{"compound": "Ti3Al", "space_group": "P63/mmc", "method": "PET-OMAD-S (machine-learned potential)", "C11 [GPa]": -505.0, "C12 [GPa]": 762.5, "C13 [GPa]": 71.35, "C33 [GPa]": 189.3, "C44 [GPa]": 11.24, "measured": "C11 183.2 GPa (single crystal, rectangular parallelepiped resonance), C12 87.8 GPa, C13 62.6 GPa (single crystal, rectangular parallelepiped resonance), C33 225.1 GPa (single crystal, rectangular parallelepiped resonance), C44 64.1 GPa (single crystal, rectangular parallelepiped resonance)"}
{"compound": "fluorite-type ScH2", "space_group": "No. 225", "method": "DFT (r2SCAN)", "incompressibility [GPa]": 101, "measured": "bulk modulus 114 GPa"}
{"compound": "tetragonal AlKGe", "space_group": "No. 129", "method": "PET-OMat-S (machine-learned potential)", "ΔHf [eV/atom]": -0.20}
{"compound": "AlB2-type HfB2", "method": "PET-OMAD-S (machine-learned potential)", "C44 [GPa]": 221.1, "maximum zone-centre vibrational frequency of the computational cell [1/cm]": 764.0, "Hill-averaged Poisson ratio": 0.148, "speed of sound (longitudinal, polycrystalline) [km/s]": 6.656, "vt (polycrystal) [km/s]": 4.279, "Debye temperature (elastic) [K]": 654.6, "measured": "Poisson's ratio 0.12 (AlB2 type), Debye temperature 499 K (calorimetric, low temperature, acoustic modes only convention, low-temperature heat capacity)"}
{"compound": "ZnO", "system": "under 6 GPa", "method": "DFT-PBEsol", "cell length a [angstrom]": 3.197, "length of lattice vector c [angstrom]": 5.159, "density [g/cm3]": 5.918, "mean NN distance [angstrom]": 1.949, "min. Zn–1NN distance [angstrom]": 1.949, "maximum distance from Zn to its first-shell neighbors [angstrom]": 1.955, "measured": "ZnO (wurtzite, P63mc) at ambient pressure: a = 3.25, c = 5.21 Å (300 K); ZnO (zincite, P63mc) at ambient pressure: density 5.68 g/cm³ (from specific gravity)"}
{"compound": "trigonal AgScSe2", "space_group": "No. 164", "system": "+1.5% (0001) biaxial strain", "method": "DFT-PBEsol", "calculated Eg [eV]": 0.51}
{"compound": "tetragonal AlGaP2", "space_group": "No. 115", "method": "DFT-PBE", "directional harmonic mean hole mass ⟨1/mh*⟩⁻¹ [m_0]": 0.280}
{"compound": "γ-TiAl", "space_group": "P4/mmm", "system": "at 2 GPa", "method": "DFT (r2SCAN)", "density of states within about 0.2 eV of the Fermi energy [states/eV per atom]": 0.784, "average electron speed at the Fermi level [10⁵ m/s]": 4.169}
{"compound": "CaC2-I", "space_group": "I4/mmm", "method": "WC", "V/N [Å^3/atom]": 15.4, "measured": "CaC2 (P-1): volume 16.32 Å³/atom (diffraction)"}
{"compound": "rhombohedral InScN2", "space_group": "No. 160", "method": "MACE-MPA-0+D3(BJ) (machine-learned potential)", "arithmetic mean of the Voigt and Reuss shear moduli [GPa]": 42.82, "isotropic Young's modulus in the Voigt–Reuss–Hill (VRH) scheme [GPa]": 115.6, "C11 [GPa]": 209.1, "C12 [GPa]": 106.7, "C13 [GPa]": 84.45, "C33 [GPa]": 191.2}
{"compound": "B1 LiCl", "method": "HSE06@PBE", "calculated Eg [eV]": 7.88, "measured": "band gap 9.5 eV (rock-salt, approximate)"}
{"compound": "zinc-blende ZnSe", "space_group": "F-43m", "system": "at 1 GPa", "method": "DFT-PBEsol", "calculated min. direct gap [eV]": 1.313, "measured": "ZnSe (F-43m) at ambient pressure: band gap 2.58 eV (298 K, direct)"}